First-principles data

Compound  Space group  Case  Functional  Remark  Highest zone-center phonon frequency [cm⁻¹]  experimental value
YMgPd<sub>6</sub>  #123  -  DFT-PBEsol  without LO-TO splitting  264  -
AgMgAsS4  I-4  -  DFT-PBEsol  without LO-TO splitting  389  -
Sc<sub>3</sub>GeS<sub>2</sub>  #164  -  DFT-PBEsol  without LO-TO splitting  322  -
Cu<sub>2</sub>TlAlS<sub>4</sub>  #121  -  DFT-PBEsol  without LO-TO splitting  449  -
MoPt  #51  under +2.4% shear between [010] and [001]  HISS  without LO-TO splitting  240  -
AgGa3As2Se2  P-4m2  -  PET-OMAD-S (machine-learned potential)  without LO-TO splitting  266  -
ZnN<sub>6</sub>  #14  [010] axis strained uniaxially by -1.5%  PET-OMAD-S+D3(BJ) (machine-learned potential)  without LO-TO splitting  2284  -
Bi<sub>2</sub>STeCl<sub>2</sub>  #156  [0001] axis strained uniaxially by +1%  HSE06+D3  without LO-TO splitting  253  -
InGa<sub>6</sub>P<sub>5</sub>As<sub>2</sub>  #160  [11-20] axis strained uniaxially by -2.25%  DFT-HSE06  without LO-TO splitting  389  -
Ti<sub>3</sub>Co  #71  -  PET-OMat-S (machine-learned potential)  without LO-TO splitting  306  -
Li7TaO6  R3  +2.4% uniaxial strain along [0001]  DFT-PBEsol  without LO-TO splitting  734  -
AgIn<sub>4</sub>  #12  -  DFT-HSE06  without LO-TO splitting  120  -
K2Li2TiSe4  C2/m  -  DFT-PBEsol  without LO-TO splitting  437  -
Ge<sub>8</sub>SSe<sub>3</sub>Te<sub>4</sub>  #166  -  DFT-PBEsol  without LO-TO splitting  173  -
AuSn<sub>2</sub>  #58  under biaxial strain of +4.5% in the (010) plane, other dimensions fixed  DFT-PBEsol  without LO-TO splitting  139  -
marcasite FeS<sub>2</sub>  -  -  DFT-PBEsol  without LO-TO splitting  481  highest zone-centre phonon 455 cm⁻¹ (Raman scattering)